formula, symmetry, system, functional, remark, result, experiment
lanthanum silicide (LaSi₃), "Pmmn, #59", -, PBEsol, -, density of states within about 0.2 eV of the Fermi level 0.471 states/eV per atom, -
dimagnesium silicate, "P3̄m1, #164", "under biaxial strain of +1.5% in the (0001) plane, other dimensions fixed", G0W0+BSE, -, refractive index at 589 nm with excitons 1.668, "unstrained Mg2SiO4 (forsterite): refractive index 1.67 (at 589 nm, single value for birefringent crystal)"
BeMgGe₂P₄, "I4̄, #82", (110) in-plane biaxial strain of -1%, HSE06, without LO-TO splitting, highest zone-center phonon frequency 545 cm⁻¹, -
RhNi2Ag3, P4/mmm, -, r2SCAN, -, volume 14.4 Å³ per atom, -
intermetallic Zr₂ReRh, "P4/mmm, #123", -, r2SCAN, without LO-TO splitting, highest zone-center phonon frequency 276 cm⁻¹, -
Na₂KPOS₃, "Cm, #8", "under biaxial strain of +4.5% in the (001) plane, other dimensions fixed", r2SCAN, -, static dielectric constant 9.1, -
SiSe₂F₅, "C2/m, #12", shear strain of +2.25% between the [100] and [010] directions, HSE06+D3(BJ), -, density of states within about 0.2 eV of the Fermi level 0.083 states/eV per atom; energy relative to the unstrained cell 0.741 meV/atom; shear stress 0.682 GPa, -
HfPd, Cmcm, -, PET-MAD-S 1.6 (machine-learned potential), -, lowest optical phonon at the zone centre (negative if imaginary) 99.74 cm⁻¹, -
RbCsH₂I₄, "I422, #97", -, PBEsol, doubtful: two programs disagree under PBEsol; without LO-TO splitting, highest zone-center phonon frequency 902 cm⁻¹, -
intermetallic ZnSnBi₂, "R3m, #160", -, r²SCAN+SOC, -, density of states within about 0.2 eV of the Fermi level 0.160 states/eV per atom; mean Fermi velocity 5.112 10⁵ m/s, -
6H-carborundum, -, (112̄0) in-plane biaxial strain of +2%, SevenNet-0 (machine-learned potential), -, volume 10.8 Å³ per atom, "unstrained SiC (6-layer polytype, P63mc): volume 10.36 Å³/atom (diffraction)"
Cs2CaI4, I4/mmm, -0.8% biaxial strain in the (001) plane, PBEsol, -, calculated smallest direct gap 3.721 eV, -
SrH4O2BrCl, Cm, -, PBEsol, -, lattice constant a 8.246 Å; lattice constant b 9.282 Å; lattice constant c 4.434 Å; density 2.420 g/cm³; mean distance to the nearest neighbour 1.426 Å; β of the conventional cell 104.9 °, -
magnesium cadmium selenide (MgCd₃Se₄), "P4̄3m, #215", -, r2SCAN, without LO-TO splitting, highest zone-center phonon frequency 276 cm⁻¹, -
Al₄InP₄Sb, "R3m, #160", -, PBEsol, doubtful: the gap is so narrow that the bands may be inverted, hole mass (harmonic mean over directions) 0.278 m_e, -
potassium lutetium indium bromide (KLuIn₂Br₆), "R3, #146", -, r2SCAN, -, calculated band gap 3.82 eV, -
potassium silver tin fluoride (KAgSnF₆), "P312, #149", -, SevenNet-0+D3(BJ) (machine-learned potential), -, shear modulus (Hill average) 7.46 GPa; Young's modulus (Hill average) 20.25 GPa; elastic constant C11 45.37 GPa; elastic constant C12 33.59 GPa; elastic constant C13 17.43 GPa; elastic constant C33 19.74 GPa, -
strontium calcium bismuth sulfide (Sr₂Ca₂Bi₂S), "I4/mmm, #139", -1.5% [001] uniaxial strain, evGW0@r²SCAN, -, calculated band gap 1.40 eV, -
barium strontium oxide (BaSr₃O₄), "Cmmm, #65", -, MACE-MPA-0 (machine-learned potential), -, formation energy -2.77 eV per atom, -
BiLaLi₂Se₃S, "Pm, #6", -, r2SCAN, -, static dielectric constant 46.0, -
silicon ditelluride, "Ibam, #72", under 6 GPa pressure, r²SCAN+D3(BJ), without LO-TO splitting, highest zone-center phonon frequency 404 cm⁻¹, -
trigonal barium silicide, -, -, LDA, -, density of states within about 0.2 eV of the Fermi level 0.374 states/eV per atom; mean Fermi velocity 5.799 10⁵ m/s, -
zinc orthosilicate, "Cmmm, #65", -, r²SCAN-L, -, volume 9.7 Å³ per atom, Zn2SiO4 (R-3): volume 12.42 Å³/atom (diffraction)
LaNiO2, P4/mmm, -1% biaxial strain in the (100) plane, HSE06, doubtful, "energy relative to the unstrained cell 2.480 meV/atom; mean in-plane stress, positive in tension -3.076 GPa", -
Ga₅N₂P₂As, "Imm2, #44", -, PBEsol, doubtful, hole mass (harmonic mean over directions) 0.170 m_e, -
Pb₃Zn₃Se₅Te, "P3m1, #156", constrained to the Zn₃Hg₃Se₅Te lattice, PBEsol, without LO-TO splitting, highest zone-center phonon frequency 228 cm⁻¹, -
TeSe₃O₈, "Pm, #6", -, HSE06+D3(BJ), -, volume 14.2 Å³ per atom, -
boron monophosphide, "P6̄m2, #187", -, GFN1-xTB (tight binding), doubtful: it relaxed to a cell whose proportions differ from the given one's by over 8%, density of states within about 0.2 eV of the Fermi level 0.421 states/eV per atom; mean Fermi velocity 10.12 10⁵ m/s; energy relative to the zinc blende structure 1162 meV/atom, -
Ga₂In₂Sb₃As, "P3m1, #156", (0001) in-plane biaxial strain of -3%, HSE06, -, volume 29.1 Å³ per atom, -
VHfTaC3, P-3m1, -, PET-OMAD-S (machine-learned potential), -, bulk modulus 274 GPa, -
intermetallic Sr₅CaAg₄Zn₂, "C2/m, #12", -, HSE06, -, volume 30.2 Å³ per atom, -
sodium strontium tin telluride (Na₂SrSnTe₄), "I4̄2m, #121", -, PET-MAD-S 1.6 (machine-learned potential), -, formation energy -1.03 eV per atom, -